| Crystal | Space group | Case | Method | Remark | Result | experiment |
|---|---|---|---|---|---|---|
| tetragonal strontium manganese zinc arsenide (SrMnZnAs) | #129 | - | HSE | - | density of states within about 0.2 eV of the Fermi level 0.394 states/eV per atom; spin polarisation near the Fermi level -33.86 %; largest spin moment on one atom 4.413 μB | - |
| CoAlCl6 | C2 | - | r2SCAN+rVV10 | - | calculated band gap 1.85 eV | - |
| orthorhombic Pt-Cu-Zn compound Pt6Cu2Zn | #69 | - | PET-OMat-S (machine-learned potential) | - | formation energy -0.21 eV/atom | - |
| cubic calcium scandium oxide (Ca6Sc2O) | #225 | - | r²SCAN | - | lattice constant a 10.40 Å; density 2.046 g/cm³; mean distance to the nearest neighbour 2.732 Å | - |
| monoclinic AgTe2O5 | #15 | biaxially strained by -1.6% in the (001) plane | r2SCAN+D3(BJ) | - | density of states within about 0.4 eV of the Fermi level 0.238 states/eV per atom; energy relative to the unstrained cell 2.821 meV/atom; mean in-plane stress, positive in tension -1.792 GPa | - |
| tetragonal Pd-Au-Cu compound Pd6AuCu | #123 | uniaxial [001] strain of +1.2% | r²SCAN | - | calculated band gap 0.00 eV | - |
| hexagonal Ti4C2PSe | #187 | - | GGA-PBEsol | - | density of states within about 0.2 eV of the Fermi level 0.399 states/eV per atom; shear modulus (Hill average) 134.1 GPa; Young's modulus (Hill average) 325.5 GPa; elastic constant C11 328.2 GPa; elastic constant C12 100.3 GPa; elastic constant C13 122.5 GPa | - |
| trigonal Ti2SiWC4 | #156 | - | OFR2 | - | density of states within about 0.4 eV of the Fermi level 0.334 states/eV per atom | - |
| tetragonal Co-Pt-Au-Ni compound Co2Pt4AuNi | #99 | - | r²SCAN | - | calculated band gap 0.00 eV | - |
| C4H8N10O8 | P-1 | at 4.5 GPa | r2SCAN+D3(BJ) | - | lattice constant a 5.563 Å; lattice constant b 6.909 Å; lattice constant c 7.485 Å; density 2.195 g/cm³; mean distance to the nearest neighbour 1.194 Å; shortest distance from O to its first shell of neighbours 1.221 Å | C4H8N10O8 (P-1): a = 5.769, b = 7.321, c = 8.406 Å (single crystal, 296 K, single-crystal X-ray diffraction, on the paper's own axes) |
| Na6CuS4 | P63mc | - | r²SCAN | - | density 2.388 g/cm³; mean distance to the nearest neighbour 2.576 Å; lattice constant a 8.897 Å; lattice constant c 6.689 Å; mean distance from the Cu site to its 4 nearest neighbours 2.325 Å | - |
| orthorhombic MgBeSnPbP4 | #39 | - | SCAN | doubtful: it includes the strain energy of another functional's geometry | formation energy -0.18 eV/atom | - |
| monoclinic Sn5Si4C3 | #6 | with the lattice vectors of Ge5Si4C3 | r²SCAN | - | density of states within about 0.4 eV of the Fermi level 0.123 states/eV per atom | - |
| trigonal B6P3AsSb2 | #156 | - | PET-MAD-S 1.6 (machine-learned potential) | - | lowest optical phonon at the zone centre (negative if imaginary) 70.70 cm⁻¹ | - |
| trigonal In3Ga4BN8 | #156 | - | PET-OMAD-S (machine-learned potential) | - | lowest optical phonon at the zone centre (negative if imaginary) -118.5 cm⁻¹ | - |
| Cu2B2S3Se | Pc | +3% uniaxial strain along [100] | GGA-PBEsol | - | onset of strong absorption (10 per μm) 2.662 eV; reflectance at 589 nm 31.38 %; refractive index at 589 nm 3.546; extinction coefficient at 589 nm 0.040; refractive index at 193 nm 2.741; extinction coefficient at 193 nm 1.645 | - |
| monoclinic C10H8N3O6V | #5 | - | HSE06+D3(BJ) | - | calculated band gap 4.12 eV | - |
| monoclinic Ce2CuAuO2S2 | #11 | - | GGA-PBEsol | - | mean distance from the Au site to its 6 nearest neighbours 2.704 Å | - |
| orthorhombic Ni-Ir-Cu compound NiIr2Cu5 | #47 | - | PET-OMat-S (machine-learned potential) | - | volume 12.5 Å³/atom | - |
| tetragonal cadmium zinc oxide (CdZn4O5) | #139 | - | HSE | - | calculated band gap 1.42 eV | - |
| rhombohedral manganese silicide (Mn3Si2) | #166 | - | SevenNet-l3i5 (machine-learned potential) | without LO-TO splitting | highest zone-center phonon frequency 506 cm-1 | - |
| monoclinic titanium niobium vanadium oxide (Ti2NbVO8) | #10 | biaxially strained by +1% in the (001) plane | GGA-PBEsol | - | density of states within about 0.4 eV of the Fermi level 0.360 states/eV per atom; spin polarisation near the Fermi level 70.52 %; largest spin moment on one atom 1.532 μB; energy relative to the unstrained cell 1.692 meV/atom; mean in-plane stress, positive in tension 2.812 GPa | - |
| Fe3Al | Fm-3m | -3.6% uniaxial strain along [111], other dimensions held | PET-OMat-S (machine-learned potential) | - | energy relative to the unstrained cell 15.50 meV/atom; uniaxial stress, positive in tension -12.20 GPa | - |
| rhombohedral indium gallium aluminum nitride (In5GaAlN7) | #160 | uniaxial [0001] strain of -1% | PET-MAD-S 1.6 (machine-learned potential) | - | energy relative to the unstrained cell 1.371 meV/atom; uniaxial stress, positive in tension -3.822 GPa | - |